First-principles data

SnNbS₃ (P2₁/c, No. 14)
functional: r2SCAN
atomic volume: 23.0 Å^3/atom

BaSrIn₂Sn₂ (P6₃/mmc, No. 194)
functional: r2SCAN
atomic volume: 33.5 Å^3/atom

SrMnSi (P4/nmm, No. 129)
functional: PBE
mass per unit volume: 3.90 g/cm3
decomposition energy ΔE_d (compound minus competing phases): 71 meV atom⁻¹
atomisation energy per atom: 3.65 eV atom⁻¹
density of states at the Fermi level: 0.50 per eV per atom

Ga₃O₃N (R3̄m, No. 166)
functional: r²SCANh
calculated energy gap: 3.34 eV

K2MoCl6 (Fm-3m)
functional: r²SCAN+U
atomic volume: 27.0 Å^3/atom
experiment: volume 26.55 Å³/atom (diffraction)

NiGaGe (F4̄3m, No. 216)
functional: r2SCAN
atomic volume: 14.8 Å^3/atom

Gd₂NiPt (Amm2, No. 38)
functional: r2SCAN
atomic volume: 21.6 Å^3/atom

V(P2)(SO4) (P4/n)
functional: r²SCAN+U
mass per unit volume: 2.37 g/cm3

Mn₂TiRuO₆ (R3̄, No. 148)
functional: r²SCAN+U
atomic volume: 10.9 Å^3/atom

La₈Mn₃Fe₄O₂₄ (R3̄, No. 148)
functional: r²SCAN+U
largest atomic magnetic moment: 3.95 Bohr magnetons
spontaneous magnetization: 0.71 T
energy of the lowest non-ferromagnetic order relative to the ferromagnetic state: 25.1 meV per magnetic atom

Ni₂MnGa (I4/mmm, No. 139)
functional: PBE
largest atomic magnetic moment: 3.25 Bohr magnetons
spontaneous magnetization: 0.99 T
magnitude of the spin polarization at the Fermi level: 8 %
energy of the lowest non-ferromagnetic order relative to the ferromagnetic state: 58 meV per magnetic atom
experiment: Ni2MnGa (14M martensite): saturation magnetisation 0.603 T (nominal composition); Ni2MnGa (L2_1, Fm-3m): ordered moment 3.86 μB (for Mn)

Cs₂CoAs₂ (Amm2, No. 38)
functional: r²SCAN+rVV10
atomic volume: 31.4 Å^3/atom